| compound | space group | case | measured | method | remark | average volume per atom [A^3/atom] |
|---|---|---|---|---|---|---|
| osmium antimonide OsSb4 | No. 20 | - | - | PET-OMat-S (machine-learned potential) | - | 26.3 |
| Ga2AlBSb4 | No. 111 | - | - | LDA | - | 25.0 |
| vanadium zirconium selenide VZr2Se6 | No. 162 | - | - | rVV10 | - | 24.3 |
| cobalt indium carbide Co3InC | No. 221 | - | - | r²SCAN | doubtful: a missing or small moment may come from starting with too little spin, or none | 10.9 |
| BaFeCoP2 | I-4m2 | - | - | rMS-RPBEl | - | 17.7 |
| BCT-zinc monoxide | - | - | ZnO (P63mc): volume = 11.80 Å³/atom (diffraction) | GGA-PBEsol | - | 12.3 |
| hexagonal FeGe | P6/mmm | -1.5% biaxial strain in the (10-10) plane | unstrained FeGe (P213): volume = 12.89 Å³/atom (diffraction) | r²SCAN | - | 14.4 |
| intermetallic HfFeGa5 | No. 123 | - | - | r2SCAN+rVV10 | - | 15.5 |
| L12 MnPd3 | - | - | MnPd3 (I4/mmm): volume = 14.83 Å³/atom (diffraction) | PET-OMat-S (machine-learned potential) | - | 15.1 |
| vanadium indium fluoride VInF3 | No. 221 | biaxial ε∥ = -1%, (111) plane | - | PBE0 | - | 14.7 |
| SnGe2C | No. 160 | - | - | SevenNet-l3i5 (machine-learned potential) | - | 19.4 |
| MgGa2GeO6 | No. 146 | - | - | MACE-MPA-0 (machine-learned potential) | - | 10.0 |